First-principles data

Experiment gives unstrained GaMo4Te4Se4 (F-43m) a volume of 23.03 Å³/atom (diffraction).
Task: estimate the PBEsol result for GaMo₄Te₄Se₄ (#216) (+0.75% biaxial strain in the (001) plane).
Answer: volume 23.0 Å³/atom

Q: What does PBEsol give for Al₃Ni₂U (#191) (remark: not the ground state)?
A: The volume is 15.1 Å³/atom.

Task: estimate the r2SCAN+SOC result for Cu₂Pt₃Ba (#191) (-2.4% uniaxial strain along [0001]).
Answer: volume 17.8 Å³/atom

Q: What does r2SCAN give for Al₆CoGe₂ (#174)?
A: The volume is 16.3 Å³/atom.